First-principles data

1. cesium chromium selenide (CsCrSe2) (space group R3m, no. 160): r2SCAN calculated band gap 1.4 eV
2. Pt3Te2Se (space group R32): PBEsol calculated band gap 0.0 eV
3. RbZnP (space group P-6m2), (11-20) surface, 6.1 Å film: HISS+SOC calculated band gap 2.0 eV
4. ScCuSnS3 (space group Cmc21): HSE12 calculated band gap 2.3 eV
5. vanadium iron carbide (VFe5C2) (space group P21, no. 4): r2SCAN+rVV10 (remark: doubtful) calculated band gap 0.0 eV
6. SrTeO4 (space group Pbcn), (001) surface, 7.6 Å film: HISS calculated band gap 5.0 eV
7. HgZn4SSe4 (space group F222): PBEsol calculated band gap 0.6 eV
8. rubidium lithium iridium hydride (Rb2LiIrH6) (space group P-3m1, no. 164), (11-20) face, 11.8 Å slab: r2SCAN calculated band gap 2.8 eV
9. intermetallic Ti2Ta (space group P6/mmm, no. 191): HSE06 calculated band gap 0.0 eV
10. ordered HfTa0.75Nb0.25N (space group I4mm, no. 107): HSE06 calculated band gap 0.0 eV
11. LaMn2SiN (space group Cmcm, no. 63): r2SCAN+SOC (remark: not the ground state) calculated band gap 0.0 eV
12. SnGeO4 (space group C2/m), (001) surface, 14.8 Å film: HSE06 calculated band gap 4.1 eV
13. RuPdGa2 (space group Fm-3m), (110) surface, 8.5 Å film: PBEsol calculated band gap 0.0 eV
14. barium palladium oxide (BaPdO3) (space group P63mc, no. 186), (10-10) face, 14.7 Å slab: HSE06 calculated band gap 3.3 eV
15. cesium copper silver arsenide (Cs4CuAgAs2) (space group C2/m, no. 12): MS-PBEl calculated band gap 1.3 eV
16. intermetallic CaAuBi2(101) surface (space group P4/nmm, no. 129), 12.6 Å slab: PBEsol calculated band gap 0.0 eV
17. strontium zinc fluoride (SrZn2F6) (space group P-31m, no. 162): HSE06 calculated band gap 7.0 eV
18. intermetallic Ca2Bi3(010) surface (space group C2/m, no. 12), 9.0 Å slab: PBEsol calculated band gap 0.0 eV
19. Sc4Ag2ZnCd (space group C2/m): LDA calculated band gap 0.0 eV
20. HfZrTiTe6 (space group Cm), sheet, 2 layers: r2SCAN+D3(BJ) calculated band gap 0.0 eV
21. InSbSe3 (space group Pnma), (100) surface, 10.1 Å film: PBEsol calculated band gap 0.7 eV [measured: bulk InSbSe3 (Pnma): band gap 0.92 eV (optical measurement)]
22. cobalt phosphosulphide (space group Pmn21, no. 31): HSE06 calculated band gap 1.1 eV [measured: CoPS (pyrite-type derivative, tetragonal): band gap 0.4 eV (298 K)]
23. ordered HfSn0.5Ge0.5O4 (space group I-4m2, no. 119): mBEEF calculated band gap 3.9 eV
24. PbVO3Cl (space group Pnma, no. 62): HISS+SOC calculated band gap 3.7 eV [measured: band gap 2.25 eV (powder, diffuse reflectance)]
25. intermetallic ScPt3Ga3(10-11) surface (space group R-3, no. 148), 11.0 Å slab: HSE06 calculated band gap 0.0 eV
26. Na2MoCl2F4 (space group C2/m, no. 12): HSE06 calculated band gap 2.4 eV
27. ordered SrSe0.75Te0.25 (space group Pmmm, no. 47): v2-sregTM calculated band gap 2.1 eV
28. intermetallic Y3Ag2In(101) surface (space group P4/mmm, no. 123), 13.7 Å slab: TM calculated band gap 0.0 eV
29. titanium(IV) oxide(001) surface (space group Pnma, no. 62), 13.6 Å slab: HSEsol calculated band gap 4.1 eV [measured: TiO2 (TiO2(B)): band gap 3.0 eV (n-type)]
30. intermetallic Ti4RuAg(110) surface (space group P4/mmm, no. 123), 8.5 Å slab: HSE06 calculated band gap 0.0 eV
31. ordered Zr0.5Ti1.5VC3(100) surface (space group C2/m, no. 12), 13.7 Å slab: HSE06 calculated band gap 0.0 eV
32. magnesium manganese telluride (MgMnTe2) (space group P-4m2, no. 115): evGW0@r2SCAN (remark: not the ground state) calculated band gap 2.9 eV